InMg (P4/mmm): calculated and measured properties

Lattice constant c
- calculated, PBE: 4.431 Å
- calculated, PBEsol: 4.349 Å
- calculated, r2SCAN: 4.325 Å
- experiment: 4.38 Å (L1_0 (AuCu type))
- experiment: 4.39 Å (NaBi type)

Lattice constant a
- calculated, PBEsol: 3.204 Å
- calculated, r2SCAN: 3.229 Å
- calculated, PBE: 3.259 Å
- experiment: 3.239 Å (diffraction)
- experiment: 3.25 Å (NaBi type)

Volume
- calculated, HSE06: 23.04 Å³/atom
- calculated, AM05: 22.73 Å³/atom
- calculated, PET-OMat-S (machine-learned potential): 23.49 Å³/atom
- calculated, r2SCAN: 22.68 Å³/atom
- calculated, TM: 22 Å³/atom
- calculated, SevenNet-0 (machine-learned potential): 23.68 Å³/atom
- calculated, LDA: 21.54 Å³/atom
- calculated, MACE-MPA-0 (machine-learned potential): 23.54 Å³/atom
- calculated, PBEsol: 22.48 Å³/atom
- calculated, revTPSS: 22.41 Å³/atom
- calculated, PBE: 23.53 Å³/atom
- calculated, HISS: 22.86 Å³/atom
- calculated, PET-MAD-S 1.6 (machine-learned potential): 22.39 Å³/atom
- calculated, r²SCAN+rVV10: 22.39 Å³/atom
- experiment: 23.03 Å³/atom (diffraction)